DFT results

Boltzmann equation in r2SCAN+U gives 2H-AgFeO2 (P63/mmc) a proportion of κ_lat due to intermode phonon tunnelling at 300 K (Boltzmann transport, r²SCAN+U) of 0.88 % and a mean relative phonon linewidth at 300 K (BTE, r2SCAN+U) of 1.72 %.

r²SCAN gives a (511̄)-oriented Fe₈Co₂Si surface (C2/m, #12) a work function φ of 4.81 eV.

Boltzmann equation in r2SCAN gives zinc blende beryllium monosulfide (F4̄3m, #216) an off-diagonal fraction κOD/κL at 300 K (BTE, r2SCAN) of 0.00 %, a max-to-min anisotropy ratio of the phonon thermal conductivity at 300 K from r²SCAN BTE calculations of 1.00, a lowest principal lattice thermal conductivity at 300 K from the phonon Boltzmann equation with r2SCAN force constants of 150.09 W m⁻¹ K⁻¹, a mean ratio of phonon line width to phonon frequency at 300 K (DFT-BTE, r2SCAN) of 0.30 % and a lattice thermal conductivity (κxx + κyy + κzz)/3 at 300 K in r2SCAN of 150.1 W m⁻¹ K⁻¹.

r²SCAN predicts that the (103) surface of SrZnPF (P4/nmm) has a surface energy σ of 0.77 J/m2.

r²SCAN predicts that Sr3ReN4 (Fmm2) has an E_f of -0.83 eV/atom.

r²SCAN predicts that Ba2IrO3 (Immm) has a mass density of 8.17 g/cm³, a decomposition energy (negative if stable) of 63 meV per atom, a cohesive energy Ec of 5.41 eV/atom and a Fermi-level density of states of 0.27 per eV per atom.

PBEsol, with the gap widened to HSE06's gives GaSi₂P (R3m, #160) an ion-clamped dielectric constant (Eg increased to the HSE06 value) of 10.6 and a total (electronic + ionic) dielectric constant with the gap shifted to that of HSE06 of 11.6.

r²SCAN gives MnNi5 (Cmmm) a bulk modulus B of 197 GPa.

r²SCAN gives Co₂MnAl (Fm3̄m, #225) a G-modulus of 118 GPa and a Young's modulus E of 296 GPa.

r2SCAN+D4 predicts that Li2ZrS3 (C2/m) has a net spin moment of 0.00 μ_B/atom.

Eliashberg theory (on r2SCAN's linear response, with PBEsol's spin-orbit correction) gives Na₂Au₂Sn (C2/c, #15) a λ⟨ω²⟩ (r2SCAN, with any SOC correction) of 38 meV² and an Allen-Dynes logarithmic average frequency ωln (r2SCAN, any SOC correction included) of 4.9 meV.

the Bethe-Salpeter equation for an X-ray absorption spectrum (on r2SCAN's bands) predicts that Sc2Ti2O7 (C2/m) (remark: at one of O's 3 sites) has a σ_abs at the first O K-edge XAS peak (BSE) of 1.74 Mb.

r²SCAN predicts that MgInCrS4 (Imma) has a G-modulus of 32 GPa and a Young's modulus E of 85 GPa.

r²SCAN gives Chevrel-phase lead molybdenum sulfide a current spin polarization P (majority minus minority) of -18 %, a smallest unscreened plasma frequency for any polarisation direction of 1.15 eV, an ωp (maximum over directions) of 1.49 eV, a bulk resistivity times mean free path, ρ0λ of 48.3 10⁻¹⁶ Ω m², a ρ0λ along the optimal transport axis of 38.9 10⁻¹⁶ Ω m² and a ρλ along the worst axis of 55.0 10⁻¹⁶ Ω m².

r²SCAN predicts that a (311)-oriented MgCu2-type BaRh₂ surface has a surface energy σ of 0.94 J/m2.

r2SCAN with the gap of HSE06, with independent particles predicts that Nd₆TaO₁₂ (P1̄, #2) has an extinction coefficient k of the film at 193 nm of 0.43 and a film refractive index at 193 nm of 2.73.

HSE predicts that Mg₂CdZnSe₄ (I4̄2m, #121) has a calculated Eg of 2.72 eV.

r²SCAN predicts that MgB₉N (R3̄m, #166) has a net spin moment of 0.00 μ_B/atom.

r²SCAN gives GeSiTe3 (P-1) a G-modulus of 4 GPa and a Young's modulus E of 10 GPa.

r²SCAN predicts that a (210)-oriented CdZn₃Te₄ surface (P4̄3m, #215) has a surface energy σ of 0.39 J/m2.

r2SCAN with the coupling to phonons predicts that Ti2AlB2 (P-6m2) (spin-orbit: if heavy) has a γ (r2SCAN, with SOC correction if any) of 4.06 mJ/(mol K²).

r²SCAN gives a (011̄2)-oriented Ag₆Zn₇ surface (R3̄m, #166) a surface energy σ of 1.06 J/m2.

Boltzmann equation in r2SCAN gives LiSbTeO6 (P-31c) a r2SCAN average phonon linewidth-to-frequency ratio at 300 K of 12.8 %.

r²SCAN gives gadolinium titanate pyrochlore a bulk modulus B of 202 GPa. Experiment gives it a bulk modulus of 176 GPa (high-pressure X-ray diffraction).

r²SCAN predicts that BaAu₁₀Pb (Pmmm, #47) has a V/N of 21.6 Å³/atom.

r2SCAN+rVV10 predicts that MgPb2Bi2 (Cmc21) has an E_f of -0.07 eV/atom.

G0W0 from r2SCAN gives Y₄IrCd (F4̄3m, #216) an inelastic lifetime τ of 2 eV electrons in the G0W0 approximation of 4.15 fs, a single-shot GW inelastic MFP of excited electrons at 2 eV of 0.4 nm, a single-shot GW inelastic MFP of excited electrons at 5 eV of 0.1 nm, a quasihole lifetime at 2 eV from one-shot GW of 3.6 fs and a hole IMFP at 2 eV (G0W0) of 0.6 nm.

r²SCAN gives Zr₄AgIn₃ (I4/mmm, #139) a G-modulus of 40 GPa and a Young's modulus E of 105 GPa.

r2SCAN+rVV10 gives Sc5GeTe4 (C2/m) an E_f of -1.30 eV/atom.

r²SCAN gives AlSiP (R3m, #160) a mass density of 2.32 g/cm³, a decomposition energy (negative if stable) of 61 meV per atom and a cohesive energy Ec of 4.32 eV/atom.

r2SCANh gives InAl2Sb3 (Cc) (remark: without LO-TO splitting) a highest phonon wavenumber at q = 0 (without LO–TO splitting) of 320 1/cm.

r²SCAN gives scheelite-type dysprosium orthoniobate a V/N of 12.3 Å³/atom.